Within EAM (force field), orthorhombic CoAg3 [Pmm2] (-1.5% uniaxial strain parallel to [100]) is found to have an E(ε) − E(0) of 1.536 meV/atom and a uniaxial stress (tension positive) of -2.145 GPa.
Experiment gives KNbO3 (R3m) a highest zone-centre phonon of 600 cm⁻¹ (A1(TO) frequency). rhombohedral perovskite KNbO3 was studied in DFT (PBE) (remark: without LO-TO splitting), where its highest Γ-point phonon frequency equals 586 cm-1.
In the lab, ZrO2 (cubic, Fm-3m) at ambient pressure shows a band gap of 5.7 eV. cubic ZrO2 [Fm-3m] (pressurized to 6 GPa) was studied in DFT (r2SCAN), where its calculated band gap equals 3.9 eV.
cubic ScAg2Mg [Fm-3m] was studied in revPBE, where its density of states N(E) averaged over approximately E_F ± 0.2 eV equals 0.721 states/eV per atom and its mean Fermi speed equals 4.948 10⁵ m/s.
Within PBE+D3(BJ), trigonal Hf2SSe2Te [P3m1] ((0001)-plane biaxial strain: -2.4%) is found to have a lattice parameter a of 3.621 Å, a c lattice constant of 12.46 Å, a ρ of 7.916 g/cm3, an average distance from each atom to its closest neighbor of 2.641 Å, a minimum distance from Te to its nearest neighbors of 2.861 Å and a maximum first-shell Te–neighbour separation r_max of 2.861 Å.
Experimentally, MgO (Fm-3m) has a volume of 9.35 Å³/atom (300 K, diffraction). wurtzite MgO [P63mc] was studied in SCAN, where its V/N equals 12 Å3/atom.
orthorhombic PtNiGe2 [Pmc21] ((001)-plane biaxial strain: +1.2%) was studied in DFT (PBE), where its density of states N(E) averaged over approximately E_F ± 0.2 eV equals 0.305 states/eV per atom and its mean biaxial stress (tension positive) equals 2.060 GPa.
Within DFT (r2SCAN), HfNbCr2Mo4 [P4/mmm] (-1% uniaxial strain along [001]) is found to have a lattice parameter a of 4.435 Å, a c lattice constant of 6.202 Å, a ρ of 10.33 g/cm3, an average distance from each atom to its closest neighbor of 2.698 Å, a minimum distance from Nb to its nearest neighbors of 2.691 Å and a maximum first-shell Nb–neighbour separation r_max of 2.691 Å.